Computed values

| Formula | Symmetry | Case | Method | Remark | Result | observed |
|---|---|---|---|---|---|---|
| Hf3Te | I-4 | - | HSE | - | calculated band gap 0.00 eV | - |
| Ti6Sb2O | C2/m | - | LDA | - | density of states within about 0.2 eV of the Fermi level 0.873 states/eV per atom | - |
| NbV8 | I4/mmm | - | MACE-MPA-0 (machine-learned potential) | - | lowest optical phonon at the zone centre (negative if imaginary) 123.1 cm⁻¹ | - |
| Ca2Al2Te5 | P-3m1 | - | r²SCAN+D3(BJ) | - | bulk modulus 28 GPa | - |
| Rb2Ge2Se5 | P21/c | - | GGA-PBEsol | without LO-TO splitting | highest zone-center phonon 320 cm-1 | - |
| Pd3Ca2As | R-3m | on the lattice of Ca2Ni3As | LDA | - | density of states within about 0.2 eV of the Fermi level 0.410 states/eV per atom | - |
| Cu3PSe4 | Pmn21 | +3% uniaxial strain along [100] | LDA | doubtful: the gap is so narrow that the bands may be crossed or inverted | calculated smallest direct gap 0.093 eV | unstrained Cu3PSe4 (Pmn21): band gap = 1.35 eV (optical band gap) |
| PdBi2BaO5 | P4/mbm | - | HSE | - | calculated smallest direct gap 2.781 eV; median energy of the optical transitions 6.395 eV | - |
| ordered Mg0.25Hg0.25Zn0.5Te | Amm2 | -2% biaxial strain in the (010) plane | LDA | - | calculated band gap 0.39 eV | - |
| SnCaS3 | Cmcm | - | PET-MAD-S 1.6 (machine-learned potential) | - | bulk modulus 66 GPa | - |
| Ga3Co4Cr | P4/mmm | at 4 GPa | GGA-PBEsol | - | magnetic moment 0.43 μB/atom | CoCr0.25Ga0.75 (alloy) at ambient pressure: saturation moment per atom = 0.35 μB (0 K, quenched, bulk magnetic measurements) |
| ordered Ga0.625Al0.375Bi | R3m | - | PET-OMAD-S (machine-learned potential) | - | elastic constant C44 15.63 GPa; Poisson's ratio (Hill average) 0.303; longitudinal speed of sound in a polycrystal 3.069 km/s; transverse speed of sound in a polycrystal 1.630 km/s; elastic Debye temperature 171.2 K | - |
| PuCs2O2F4 | C2/m | - | GGA-PBEsol | - | largest spin moment on one atom 2.232 μB | - |
| TlIF6 | R-3m | on the lattice of CsIF6 | GGA-PBEsol | - | median energy of the optical transitions 7.607 eV | - |
| half-Heusler PbNiTi | - | - | LDA | without LO-TO splitting | highest zone-center phonon 246 cm-1 | - |
| gold(I) fluoride | - | 2D slab, on the lattice of TlF | r²SCAN | - | electron affinity 6.21 eV | - |
| Mg3Zn3S4Se2 | P3m1 | - | r²SCAN | - | electron effective mass 0.21 m_e | - |
| TaZrLu2N4 | P2/m | - | r²SCAN | - | volume 12.1 Å³/atom | - |
| HfHg3Se2Br6 | P21/c | - | GGA-PBEsol | - | hole mass (harmonic mean over directions) 1.187 m_e | - |
| GaInNAs | Pm | - | PET-MAD-S 1.6 (machine-learned potential) | - | formation energy -0.11 eV/atom | - |
| Pd4Pt3Fe8Mn | P4mm | on the lattice of MnFe8Co3Pd4 | GGA-PBEsol | - | bulk modulus 298 GPa | - |
| Ag2Cd2Pt | Cm | - | LDA | - | density of states within about 0.2 eV of the Fermi level 0.322 states/eV per atom | - |
| Ba2SrInO | P4/mmm | - | MS-PBEl | - | volume 32.4 Å³/atom | - |
| La2Sn2O7 | Fd-3m | - | GW (G0W0@r²SCAN) | - | calculated smallest direct gap 4.662 eV | band gap = 4.5 eV (pyrochlore) |